Calculated properties

cristobalite-type BAsO₄ was studied in HSE06, where its theoretical smallest direct gap equals 6.742 eV.

InYB₂N₄ [Cm] was studied in GGA-PBEsol, where its theoretical smallest direct gap equals 0.631 eV.

An isolated sheet of GaSbBr₆ (in-plane strain: +3%, biaxial) was studied in AM05, where its theoretical smallest direct gap equals 2.340 eV.

Al₂GaInO₆ [Cm] (-3% uniaxial strain parallel to [100]) was studied in HSE06@PBE, where its theoretical smallest direct gap equals 3.924 eV.

Within HSE06@PBE, MgCdB4C4 [P2/m] is found to have a theoretical smallest direct gap of 1.748 eV.

Within WC, TiZrPb₂O₆ [Pmm2] ((001) in-plane biaxial strain of +0.8%) is found to have a theoretical smallest direct gap of 2.278 eV.

w-BN (-3% axial strain along [112̄0] at fixed cross-section) was studied in HSE06@PBE, where its theoretical smallest direct gap equals 9.832 eV. In experiments on BN (hexagonal layered, P63/mmc), the smallest direct gap is 6.36 eV (film, 300 K, photocurrent excitation spectroscopy).

Within HSE06@PBE, an isolated sheet of PtPdSe₂S₂ (uniaxial ε = +0.75% along the shortest lattice translation) is found to have a theoretical smallest direct gap of 2.297 eV.

Within HSE06@PBE, a sheet of InGaSSe (+1.2% uniaxial strain in its plane, at right angles to a shortest lattice vector) is found to have a theoretical smallest direct gap of 2.071 eV.

GeSi5 [P3m1] was studied in PBEsol+SOC, where its theoretical smallest direct gap equals 1.259 eV.

GeSi₂O₆ [C222] ((100) in-plane biaxial strain of -1%) was studied in HSE06@PBE, where its theoretical smallest direct gap equals 6.485 eV.

ordered Hf₀.₂₅Ti₀.₇₅O₂ [Pm] ((001) in-plane biaxial strain of +1%) was studied in SCAN, where its theoretical smallest direct gap equals 3.550 eV.

Within HSE06, ZrI₄ [P2/c] (-1.2% uniaxial strain parallel to [100]) is found to have a theoretical smallest direct gap of 2.606 eV.

Within r²SCAN, Ta₂O₅ [Pmm2] is found to have a theoretical smallest direct gap of 3.137 eV. When Ta2O5 (Amm2) is measured, the band gap is 4.0 eV (powder, diffuse reflectance).

InSc3O6 [R-3] was studied in HSE06, where its theoretical smallest direct gap equals 5.490 eV.

ordered Sn₀.₂₅Si₀.₇₅C [Pmm2] was studied in PBE+D3(BJ), where its theoretical smallest direct gap equals 1.219 eV.